Simulation summary

As measured, GeO2 (amorphous) has a Poisson's ratio of 0.214 (glass), a longitudinal speed of sound of 3.61 km/s (290 K) and a transverse speed of sound of 2.21 km/s (290 K). As measured, GeO2 (tetragonal, P42/mnm) has a Debye temperature of 870 K. alpha-cristobalite GeO$_{2}$ in P4$_{1}$2$_{1}$2, tetragonal was studied in BEEF-vdW, where its stiffness matrix element C33 equals 36.18 GPa, its stiffness matrix element C44 equals 44.59 GPa, its Poisson's ratio (Hill) equals 0.125, its longitudinal wave velocity of the polycrystalline aggregate equals 3.994 km/s, its transverse elastic wave velocity in the polycrystal equals 2.614 km/s and its Debye temperature (elastic) equals 342.1 K.
CoCuAl in P3m1, trigonal was studied in r2SCAN, where its transverse elastic wave velocity in the polycrystal equals 3.373 km/s and its Debye temperature (elastic) equals 482.6 K.
InBi3STe5 in Cm was studied in rVV10, where its lowest optical-branch frequency at the BZ center (negative for an imaginary mode) equals 28.57 cm-1.
Ni2AgAl3 in P3m1 was studied in WC, where its DOS near E$_{F}$ (about ±0.2 eV) equals 0.437 states/eV per atom.
Within LDA, C$_{12}$H$_{14}$N$_{2}$O$_{2}$Se$_{4}$ in P2$_{1}$/c, monoclinic is found to have an electron band mass of 2.69 m₀.
Measurements on BiTe2Br4 (P-1) find a = 7.26, b = 7.737, c = 9.018 Å (crystal structure analysis, on the paper's own axes). Within HSE06+D3, BiTe2Br4 in P-1 is found to have a unit-cell edge length a of 7.433 Å, a cell parameter along the b axis of 7.747 Å, a unit-cell edge length c of 9.486 Å, a crystal density of 4.914 g/cm3 and an average distance from each atom to its closest neighbor of 2.771 Å.
Within SCAN+rVV10, Cs4NiO4 in C2/m is found to have a net magnetic moment μ of 0.2 μB per atom.
MnRh2Ni6 in C2/m was studied in SevenNet-0 (machine-learned potential), where its Hill shear modulus equals 57.59 GPa, its Young's modulus (Voigt–Reuss–Hill average) equals 157.2 GPa, its Poisson's ratio (Hill) equals 0.365, its longitudinal wave velocity of the polycrystalline aggregate equals 5.303 km/s, its transverse elastic wave velocity in the polycrystal equals 2.448 km/s and its Debye temperature (elastic) equals 361.0 K.